## La4 Sc1 (space group I4/m)
r²SCAN results
V/N: 34.2 Å³ per atom

## Cd1 Mg1 Se3 Sn1 (space group Cm)
HSE06 results
V/N: 23.7 Å³ per atom

## Pb2AlTaO6 (space group Fm-3m), at 3 GPa
PBEsol results
V/N: 11.8 Å³ per atom

## rutile iridium oxide, uniaxial strain ∥ [100]: -1%
HSE06 results
V/N: 10.4 Å³ per atom
measured: unstrained IrO2 (P42/mnm): volume = 10.68 Å³/atom (diffraction)

## As4 In5 N1 (space group R3m)
LDA results
V/N: 25.2 Å³ per atom

## Bi3 Ga1 P4 (space group Pm)
PBEsol results
V/N: 27.4 Å³ per atom

## MgO (space group Fm-3m), +1.2% biaxial strain in the (110) plane
vdW-DF-cx results
V/N: 9.9 Å³ per atom
measured: unstrained MgO (Fm-3m): volume = 9.34 Å³/atom (diffraction)

## Bi1 O6 Pb1 Pt1 (space group P312), +1.2% isotropic strain within the (0001) plane
vdW-DF3-opt2 results
V/N: 14.2 Å³ per atom

## Ag2 Cd1 Ge1 S2 Te2 (space group Fmm2)
PET-MAD-S 1.6 (machine-learned potential) results
V/N: 27.4 Å³ per atom

## Cd2 Li2 P1 Sb1 (space group R3m)
LDA results
V/N: 20.6 Å³ per atom

## Bi1 Cu1 In4 (space group P4/mmm)
PBEsol results
V/N: 25.7 Å³ per atom

## tricopper silicide (space group P6_3/mmc)
r²SCAN results
V/N: 11.7 Å³ per atom

## Cu1 O4 Sr2 Zn1 (space group Amm2)
r²SCAN results
V/N: 13.6 Å³ per atom

## ZB gallium arsenide
r²SCAN results
V/N: 22.7 Å³ per atom
measured: volume = 22.59 Å³/atom (diffraction)

## VGe (space group P213)
PBEsol results
V/N: 14.0 Å³ per atom

## Ga5 In1 P3 Sb3 (space group P3m1), under 3 GPa
PET-MAD-S 1.6+D3(BJ) (machine-learned potential) results
V/N: 23.8 Å³ per atom

## In2 Rb1 Se4 Tl1 (space group P-6m2), +1% isotropic strain within the (10-10) plane
SevenNet-0 (machine-learned potential) results
V/N: 29.5 Å³ per atom

## ordered InSe0.25S0.75 (space group Cm), -0.5% isotropic strain within the (100) plane
HSE06+D3(BJ) results
V/N: 26.0 Å³ per atom

## Al1 Pt2 (space group Cmc2_1)
r2SCAN+rVV10 results
V/N: 15.0 Å³ per atom

## BaAgO2 (space group P4/mmm)
PBEsol results
V/N: 16.3 Å³ per atom

## Ag2 Cd1 S1 Se3 Sn1 (space group Cm)
HSE06 results
V/N: 27.3 Å³ per atom

## K1 La2 Nb1 O6 (space group C2/m), +3% isotropic strain within the (010) plane
r²SCAN results
V/N: 16.5 Å³ per atom

## Ag1 Ba1 Ga2 Zn1 (space group I-4m2)
PBEsol results
V/N: 21.9 Å³ per atom

## Fe1 V2 (space group P-3m1)
HISS+SOC results
V/N: 11.7 Å³ per atom